When AuHf3N in No. 221 is calculated with HSE, the calculated bandgap is 0.00 eV. When AlCu2FeO4 (11-20) in No. 164 (slab thickness = 5.6 Å) is calculated with HSE, the calculated bandgap is 1.68 eV. We ran r²SCAN on GeO8Sc4 (1 0 0) in No. 12 (slab thickness = 10.1 Å) and found that its calculated bandgap is 4.39 eV. When CoFe3Pt4 (1 1 0) in No. 123 (slab thickness = 3.8 Å) is calculated with HISS, the calculated bandgap is 0.00 eV. When N3RhSr3 in No. 176 is calculated with PBEsol+DMFT, the calculated bandgap is 0.00 eV. We ran HSE on the (010) surface of Ba4SrAu in P21/m (16.7 Å film) and found that its calculated bandgap is 0.00 eV. When BaGaPd2Sb (1 0 0) in No. 129 (slab thickness = 6.9 Å) is calculated with HSE, the calculated bandgap is 0.00 eV. When SnFBr in P21/m is calculated with HSE, the calculated bandgap is 3.32 eV. We ran GGA-PBEsol on ClMnS2Sb (0 1 0) in No. 62 (slab thickness = 7.5 Å) (remark: not the ground state) and found that its calculated bandgap is 0.71 eV. When RbSbSr in No. 129 is calculated with LDA, the calculated bandgap is 0.98 eV. When BaLaNO (0 1 0) in No. 29 (slab thickness = 8.6 Å) is calculated with HSE, the calculated bandgap is 1.23 eV. We ran GGA-PBEsol on Au3Ni4 in No. 139 and found that its calculated bandgap is 0.00 eV. When Ag2Br6Tc in No. 148 is calculated with MS-B86bl, the calculated bandgap is 0.00 eV. We ran SCAN0 on AsIn2S6SbSe2 in No. 1 and found that its calculated bandgap is 3.70 eV. We ran HSE on In5IrRh4 (1 0 1) in No. 123 (slab thickness = 12.2 Å) and found that its calculated bandgap is 0.00 eV. We ran GGA-PBEsol on SrCo2Ga2 in P4/nmm and found that its calculated bandgap is 0.00 eV. When BiGa2P (1 1 0) in No. 122 (slab thickness = 4.2 Å) is calculated with r²SCAN, the calculated bandgap is 1.52 eV. We ran HISS on CaCuGa2Pd (1 0 0) in No. 119 (slab thickness = 6.4 Å) and found that its calculated bandgap is 0.00 eV. We ran GGA-PBEsol on AgAuInY in No. 44 and found that its calculated bandgap is 0.00 eV. When Au5La4Y (1 1 0) in No. 123 (slab thickness = 7.8 Å) is calculated with r²SCAN, the calculated bandgap is 0.00 eV. We ran HSE on double perovskite O6Sr2TaY (0 1 0) (slab thickness = 11.7 Å) and found that its calculated bandgap is 4.86 eV. When bulk O6Sr2TaY (P21/c) is measured, the band gap is 4.7 eV (powder, diffuse reflectance). When AgAu2 (0 0 1) in No. 139 (slab thickness = 6.1 Å) is calculated with HSE, the calculated bandgap is 0.00 eV. We ran r2SCAN+D3(BJ)-ATM on the (100) surface of Mg4Pt2Ga3 in C2/m (13.6 Å film) and found that its calculated bandgap is 0.00 eV. We ran HSE on Cd2Se3Zn (10-10) in No. 157 (slab thickness = 6.3 Å) and found that its calculated bandgap is 2.88 eV. Experimentally, bulk Cd2Se3Zn (alloy, P63mc) has a band gap of 1.99 eV (295 K, photoluminescence).